Computed values

Crystal	Space group	System	Theory	Remark	Maximum zone-center phonon frequency (no LO-TO splitting) [cm^-1]	experiment
PRu₂	No. 225	-	GGA-PBE	without LO-TO splitting	353	-
cubic CNb	-	at 7.5 GPa	PET-OMAD-S (machine-learned potential)	without LO-TO splitting	552	CNb (Fm-3m) at ambient pressure: zone-centre TO phonon 17 THz (zone-centre optical mode, TO and LO not distinguished)
Hg₂Na	No. 227	on the lattice of NaAg2	GGA-PBEsol	without LO-TO splitting	230	-
AuBiIn	No. 129	-	GGA-PBEsol	without LO-TO splitting	130	-
omega-Zr	-	-	GGA-PBEsol	without LO-TO splitting	148	-
antiperovskite Sc3AlC	Pm-3m	-	PET-OMAD-S (machine-learned potential)	without LO-TO splitting	450	-
CdCSe3	R-3c	-	SevenNet-0+D3(BJ) (machine-learned potential)	without LO-TO splitting	778	-
hcp Lu	-	at 8 GPa	PET-MAD-S 1.6 (machine-learned potential)	without LO-TO splitting	134	-
B₃InN₄	No. 215	-	GFN1-xTB (tight binding)	without LO-TO splitting	892	-
GeNNaO	No. 160	-	vdW-DF2	without LO-TO splitting	902	-
RuSiV	No. 216	-	DFT-LDA	without LO-TO splitting	298	-
antifluorite Na₂Se	-	-	GGA-PBEsol	without LO-TO splitting	176	-
fluorite-type CoSi₂	No. 225	+2% uniaxial strain along [110], other dimensions held	GGA-PBEsol	without LO-TO splitting	336	-
sphalerite (SZn)	-	+2.4% biaxial strain in the (001) plane	DFT-LDA	without LO-TO splitting	288	unstrained SZn (F-43m): highest zone-centre phonon 276.9 cm⁻¹ (inelastic neutron scattering at room temperature)
GeN₂Zn	No. 160	-	DFT-LDA	without LO-TO splitting	783	GeN2Zn (Pna21): highest zone-centre phonon 785.9 cm⁻¹ (single crystal, polarized micro-Raman)
CSiW₂	No. 187	-	PET-OMAD-S (machine-learned potential)	without LO-TO splitting	670	-
InAu2Sb	P-6m2	-	r²SCAN	without LO-TO splitting	156	-
gamma-TiAl	P4/mmm	at 2 GPa	PET-OMat-S (machine-learned potential)	without LO-TO splitting	296	-
CSc₂	No. 164	on the lattice of Ta2C	GGA-PBE	without LO-TO splitting	550	-
ordered Cd₀.₅Zn₀.₅S	No. 115	-	RPBE	without LO-TO splitting	281	-
antifluorite Mg₂Sn	-	at 1 GPa	PET-OMAD-S (machine-learned potential)	without LO-TO splitting	216	Mg2Sn (antifluorite, Fm-3m) at ambient pressure: highest zone-centre phonon 221 cm⁻¹ (ceramic, 300 K, Raman spectroscopy)
C15 HfW₂	-	-	PET-OMAD-S (machine-learned potential)	without LO-TO splitting	272	-
β-Sn	-	+4.5% biaxial strain in the (001) plane, other dimensions held	r²SCAN	without LO-TO splitting	90	unstrained Sn (β-Sn, I41/amd): highest zone-centre phonon 132.5 cm⁻¹ (Γ5 mode, neutron scattering)
matlockite-type BrFPb	-	-	PET-OMAD-S (machine-learned potential)	without LO-TO splitting	254	-